Computed values

## copper cobalt tin sulfide (Cu2CoSnS4) (space group Fmm2)
PBE0 results
maximum spin magnetic moment on a single atom: 2.414 μ_B

## Hf2SeTe3 (space group P3m1)
PET-OMat-S (machine-learned potential) results
remark: doubtful: it includes the strain energy of another functional's geometry
formation energy per atom: -0.79 eV/atom

## Sn4As3 (space group R-3m), +3.6% uniaxial strain along [1-100]
PET-MAD-S 1.6 (machine-learned potential) results
cell volume per atom: 25.9 Å³ per atom
experiment: unstrained Sn4As3 (R-3m): volume 24.76 Å³/atom (diffraction)

## Sn4S5Se3, sheet
PW91 results
remark: doubtful
CBM depth below vacuum: 5.12 eV

## NiPtSi2 (space group Pmn2_1), uniaxial strain ε = -1.2% along [100]
PBEsol results
lattice parameter a: 3.457 Å
cell length b: 5.362 Å
length of lattice vector c: 5.785 Å
density: 9.599 g/cm3
mean nearest-neighbour (NN) spacing: 2.343 Å
smallest first-neighbour distance of silicon: 2.341 Å

## Fe2P-type barium chloride
PBE results
remark: doubtful: it includes the strain energy of another functional's geometry
total energy with respect to the Pnma structure: 5.10 meV atom⁻¹

## Zn2RuTa (space group Fm-3m)
MACE-MPA-0 (machine-learned potential) results
remark: doubtful: the cell is unstable against strain in DFT
elastic stiffness c11: 88.95 GPa
elastic stiffness c12: 198.9 GPa
elastic stiffness c44: 118.0 GPa

## NbBiBa2O6 (space group Amm2)
HSEsol results
theoretical VBM–CBM gap: 1.22 eV
experiment: NbBiBa2O6 (double perovskite, R-3): band gap 2.8 eV (film, 300 K, UV-vis-NIR absorption)

## Nb4AlC3 (space group P63/mmc), +1.5% uniaxial strain along [1-100]
PET-OMat-S (machine-learned potential) results
cell volume per atom: 13.3 Å³ per atom

## Sn2CdCuO6 (space group R3)
MACE-MPA-0 (machine-learned potential) results
elastic stiffness c11: 218.3 GPa
elastic stiffness c12: 139.9 GPa
elastic stiffness c13: 80.27 GPa
elastic stiffness c33: 153.4 GPa
elastic stiffness c44: -12.86 GPa

## Al2Cu3Co3 (space group Fmmm)
EAM (force field) results
cell volume per atom: 12.8 Å³ per atom

## FeScGe (space group P-62m)
vdW-DF-C09 results
DOS near EF (about ±0.2 eV): 0.715 states/eV per atom

## cinnabar (mercury sulfide) (space group P3_221)
r2SCAN+rVV10 results
VRH shear modulus G: 14.09 GPa
aggregate Young's modulus Y (VRH): 35.47 GPa
elastic stiffness c11: 40.78 GPa
elastic stiffness c12: 10.89 GPa
elastic stiffness c13: 17.49 GPa
elastic stiffness c33: 50.59 GPa
experiment: C11 35.36 GPa (α (cinnabar), single crystal, constant electric field), C12 7.02 GPa (α (cinnabar), single crystal, constant electric field), C13 8.66 GPa (cinnabar, single crystal), C33 50.92 GPa (α (cinnabar), single crystal, constant electric field)

## chalcopyrite ZnSiP2 (space group I-42d)
RPBE results
hole effective mass (harmonic mean over directions): 0.275 mₑ
experiment: hole mass 0.4 m_e (300 K, Hall effect)

## PdFe3 (space group P-6m2)
PBEsol results
remark: doubtful
cell volume per atom: 11.8 Å³ per atom
experiment: PdFe3 (Pm-3m): volume 13.91 Å³/atom (diffraction)

## Cd4Te3Se (space group P-43m)
HSE06 results
theoretical direct band gap: 1.047 eV